Calculated properties

- Rh3Pb4Sn3 in Im-3m: r²SCAN volume 22.6 Å³/atom
- NaSbF<sub>4</sub> in P2/c: r²SCAN computed band gap 4.27 eV
- SnCsBr<sub>3</sub> in R-3c: r2SCAN+rVV10 formation energy -1.35 eV/atom
- 3R-ScCuO<sub>2</sub>, gap: HSE06, wavelength: 589, thickness: 500: r2SCAN+rVV10 with independent particles and HSE06's gap, at 589 nm refractive index at 589 nm, if that lies below the direct gap 2.31, birefringence at 589 nm, if that lies below the direct gap 0.208
- PbPdSr in Pnma: r²SCAN formation energy -0.68 eV/atom
- Li<sub>4</sub>Br<sub>3</sub>Cl in Pm-3m, gap: HSE06, wavelength: 193, thickness: 500: r2SCAN+rVV10 with independent particles and HSE06's gap, where absorption reaches 1 per μm photon energy at which absorption reaches 1 per μm 6.65 eV
- BaFeO2F in P4/mmm: r2SCAN, averaged at 300 K mean hole mass 0.65 mₑ
- RbBrF in I4/mmm: r²SCAN formation energy -1.96 eV/atom
- SrSbSeF in C2/m: rev-vdW-DF2 volume 24.2 Å³/atom
- LuAgTe<sub>2</sub> in P-4n2: r²SCAN net magnetic moment 0.00 μB/atom
- NiAs-type BaO in P6<sub>3</sub>/mmc: a calculation of effective masses (r2SCAN on HSE06's structure, without spin-orbit coupling) hole mass in the lightest direction 0.75 mₑ, hole mass in the heaviest direction 1.76 mₑ, holes' distance to the next band at their edge 0.93 eV
- zinc-blende AgI: r2SCAN+rVV10 density 5.60 g/cm³, energy above competing phases 20 meV/atom, cohesive energy 2.54 eV/atom; vs lab value: density = 5.68 g/cm³ (γ, 298 K); AgI (phase not stated): cohesive energy = 108.3 kcal/mol (experimental atomization energy per formula unit)
- TlSb2O3I in R3: r2SCAN+rVV10 volume 25.3 Å³/atom
- AuLiAs<sub>2</sub>I<sub>8</sub> in P-1: r²SCAN formation energy -0.35 eV/atom
- BiSrCs in P4/nmm, temperature: 300: Boltzmann equation in PET-MAD, on a structure that the potential relaxed and DFT didn't share of the lattice thermal conductivity that is tunnelling between modes at 300 K by the Boltzmann equation in a learned potential 3 %, share of the heat-carrying phonons' scattering that is by four-phonon collisions at 300 K by the Boltzmann equation in a learned potential 10 %, free path beyond which half of the heat is carried at 300 K by the Boltzmann equation in a learned potential 10.4 nm
- KCsTe<sub>3</sub> in Imm2: r2SCAN+rVV10 computed Kane energy of the transition across the least direct gap 0.00 eV
- Mg<sub>3</sub>Li<sub>6</sub>N<sub>4</sub> in P3m1: HSE computed band gap 2.10 eV
- InKTe<sub>2</sub> in I4/mcm: an independent-particle absorption spectrum (r2SCAN+rVV10, shifted to HSE06's gap) birefringence at 589 nm 0.373, refractive index at 589 nm 2.99, computed height of the onset of absorption above the band gap 0.79 eV
- YIr3GaSi in C2/m: r²SCAN formation energy -0.90 eV/atom
- Be<sub>2</sub>OsSi in F-43m: HSE volume 10.8 Å³/atom
- Zn<sub>2</sub>Be<sub>3</sub>SiP<sub>2</sub> in Imm2: r²SCAN formation energy -0.05 eV/atom
- Na2PdSe2 in Cmc21: HSE computed least direct gap 2.10 eV
- Bi<sub>2</sub>Tl in P6/mmm: r²SCAN volume 32.0 Å³/atom
- GaKSbH in P3m1: DD-r2SCANH with spin-orbit coupling computed band gap 1.54 eV
- TcTiCsAs<sub>2</sub> in I-4m2: r²SCAN net magnetic moment 0.00 μB/atom
- OsSi<sub>4</sub>P<sub>4</sub> in P1: r²SCAN formation energy -0.38 eV/atom
- Ba<sub>3</sub>O<sub>2</sub>Te in I4/mmm: r²SCAN density 5.45 g/cm³, energy above competing phases 30 meV/atom, cohesive energy 4.88 eV/atom
- Ti<sub>2</sub>DyNaO<sub>6</sub> in P2<sub>1</sub>/m: r²SCAN formation energy -3.35 eV/atom
- PbMgNa in P-62m: r²SCAN computed band gap 0.00 eV
- CaGeN<sub>2</sub> in I-42d: r²SCAN volume 13.1 Å³/atom
- As<sub>2</sub>O<sub>3</sub> in Cc: r2SCAN+rVV10 volume 15.9 Å³/atom; vs lab value: As2O3 (P21/c): volume = 15.41 Å³/atom (diffraction)
- IrCuAl2 in Cmme: r²SCAN density 9.68 g/cm³, energy above competing phases -42 meV/atom, cohesive energy 5.27 eV/atom, states at Fermi level 0.08 per eV per atom